HSE06 run on lanthanum zirconate [C2/m, #12], +1.5% biaxial strain in the (001) plane finished: cell volume per atom = 18 Å³/atom; vs lab value: unstrained La2Zr2O7 (Fd-3m): volume 14.35 Å³/atom (diffraction)
PBEsol run on Ni2ZrSnO6 [R3], no spin finished: cell volume per atom = 11 Å³/atom
HSE06 run on SnPb2STe2 [C2/m, #12], C2/m order finished: cell volume per atom = 31 Å³/atom
r2SCAN run on Ti3TaCo4Al4 [Pmm2], +1% biaxial strain in the (001) plane finished: cell volume per atom = 14 Å³/atom
PET-OMat-S (machine-learned potential) run on Mg2HgS2Te [Cmc21] finished: cell volume per atom = 27 Å³/atom
r2SCAN+D3(BJ)-ATM+SOC run on C12H12N2Te2 [P-1, #2], at 2 GPa finished: cell volume per atom = 10 Å³/atom; vs lab value: C12H12N2Te2 (P-1) at ambient pressure: volume 11.63 Å³/atom (93 K, diffraction)
HSE06 run on BeCd4S5 [I-4, #82], +0.75% biaxial strain in the (001) plane finished: cell volume per atom = 23 Å³/atom
PET-MAD-S 1.6+D3(BJ) (machine-learned potential) run on SnGeSi4N8 [Pm, #6], +0.5% uniaxial strain along [100] finished: cell volume per atom = 12 Å³/atom
r2SCAN run on FePd6Pt [P4/mmm, #123] finished: cell volume per atom = 15 Å³/atom
HSE06 run on Tl2MnGeTe4 [I-42m, #121] finished: cell volume per atom = 32 Å³/atom; vs lab value: volume 30.70 Å³/atom (175 K, diffraction)
MACE-MPA-0 (machine-learned potential) run on MgZn2O3 [P-3m1, #164], -0.8% biaxial strain in the (0001) plane finished: cell volume per atom = 10 Å³/atom
r2SCAN run on AgSn2InTe4 [Imma, #74], Imma order with 46% unlike pairs finished: cell volume per atom = 29 Å³/atom
MACE-MPA-0+D3(BJ) (machine-learned potential) run on Cd4AsSe2I [C2, #5] finished: cell volume per atom = 31 Å³/atom
r2SCAN run on BaCdO2 [P3_121, #152] finished: cell volume per atom = 20 Å³/atom; vs lab value: BaCdO2 (Pnma): volume 16.86 Å³/atom (diffraction)
PBEsol run on AuVF6 [R-3], +2% uniaxial strain along [0001] finished: cell volume per atom = 14 Å³/atom
PET-OMAD-S (machine-learned potential) run on CaScAgTe3 [Cmcm, #63] finished: cell volume per atom = 27 Å³/atom